With r2SCAN+SOC, we obtain for p-type carriers in strontium lanthanum fluoride (SrLa$_{2}$F$_{8}$) (Cm) a Seebeck coefficient (1e+18 cm⁻³ doping, 900 K) of 844 uV/K, a Seebeck coefficient (1e+19 cm⁻³ doping, 900 K) of 646 uV/K, a Seebeck coefficient (1e+20 cm⁻³ doping, 900 K) of 448 uV/K and a Seebeck coefficient (1e+21 cm⁻³ doping, 900 K) of 252 uV/K.

With r2SCAN, we obtain for Ge$_{2}$O$_{12}$Y$_{5}$ (C2/m) a vib. free energy (50 K) of 63 meV atom⁻¹, a vib. free energy (100 K) of 62 meV atom⁻¹, a vib. free energy (200 K) of 54 meV atom⁻¹, a vib. free energy (298 K) of 38 meV atom⁻¹, a vib. free energy (600 K) of -47 meV atom⁻¹ and a vib. free energy (1000 K) of -216 meV atom⁻¹.

With r2SCAN+U, we obtain for NiPtF6 (R-3) a max. phonon frequency of 645 cm^-1, a highest LO phonon frequency at Γ of 639 cm^-1, an average phonon frequency of 314 cm^-1, a Debye temperature from the mean phonon frequency of 602 K, a largest phonon band gap of 168 cm^-1 and a ZPE of 58.4 meV atom⁻¹.

With r2SCAN+SOC, we obtain for electrons in GaNbO4 (C2/m) a (S²σ/τ)_max at T = 300 K of 14 ×10¹⁰ W/(m K² s), a (S²σ/τ)_max at T = 600 K of 33 ×10¹⁰ W/(m K² s) and a (S²σ/τ)_max at T = 900 K of 45 ×10¹⁰ W/(m K² s).

With r2SCAN, we obtain for rubidium strontium chromium oxide (Rb$_{2}$SrCr$_{2}$O$_{8}$) (R$\bar{3}$m) a volume of 15.9 Å3/atom.

With HSE06+SOC, we obtain for negative charge carriers (e⁻) in lanthanum niobium oxide (La$_{3}$NbO$_{7}$) (Cmcm) a (S²σ/τ)_max at T = 300 K of 15 ×10¹⁰ W/(m K² s), a (S²σ/τ)_max at T = 600 K of 24 ×10¹⁰ W/(m K² s) and a (S²σ/τ)_max at T = 900 K of 33 ×10¹⁰ W/(m K² s).

With r2SCAN, we obtain for LaOS$_{2}$V (C2/m) a closest V–O contact distance of 1.95 Å, a closest La–O contact distance of 2.39 Å and a closest V–S contact distance of 2.46 Å.

Calculations on nickel monophosphide (Cmc2$_{1}$) with r2SCAN yield a volume of 12.2 Å3/atom. When NiP (Pbca) is measured, the volume is 12.72 Å³/atom (diffraction).

Calculations on AgInGeS₄ (#82) with r2SCAN+rVV10 yield a root-mean-square displacement of silver along the c axis at 298 K of 0.162 Å, an rms displacement of Ag perpendicular to c at 298 K of 0.172 Å, a root-mean-square displacement of indium along the c axis at 298 K of 0.130 Å, an rms displacement of In perpendicular to c at 298 K of 0.117 Å, a root-mean-square displacement of germanium along the c axis at 298 K of 0.109 Å and an rms displacement of Ge perpendicular to c at 298 K of 0.116 Å.

Calculations on zinc manganese tin oxide (ZnMnSnO$_{4}$) (P4$_{1}$22) with r2SCAN+U and HSE06 yield an ε(0) of 10.6.

With r2SCAN+U and HSE06, we obtain for BaTi8O16 (P-1) a highest polar longitudinal optical phonon frequency of 812 cm^-1.

With r2SCAN+rVV10 and r2SCAN, we obtain for AgInSTe (I2$_{1}$2$_{1}$2$_{1}$) an average longitudinal optical (LO) phonon energy of 27 meV.